DFT results

Ni3Cu (C2/m) | LAK | mean density of states in a window of roughly ±0.4 eV centred on E_F: 0.904 states/eV per atom | spin polarization ratio near the Fermi energy: -69.76 % | highest spin moment of any atom: 0.843 μB
CdZn4Te5 (Cm), neutral Cd-on-Zn antisite (site 3 of 4), 30-atom cell | DFT-PBEsol | average outward displacement of the defect's nearest neighbors: 0.136 Å | maximum host-atom displacement: 0.144 Å
MoSSe (P63mc), sheet, 1 layer | PBE+D3(BJ) | calculated electronic band gap: 1.68 eV; vs measured: MoSSe (Janus 1H monolayer, P3m1): optical gap 1.75 eV (monolayer, 77 K, photoluminescence)
Mg3O2Se (P-3m1), (11-20) surface, 8.3 Å film | DFT-PBE (remark: doubtful: the gap is so narrow that the bands may be crossed or inverted) | calculated electronic band gap: 0.03 eV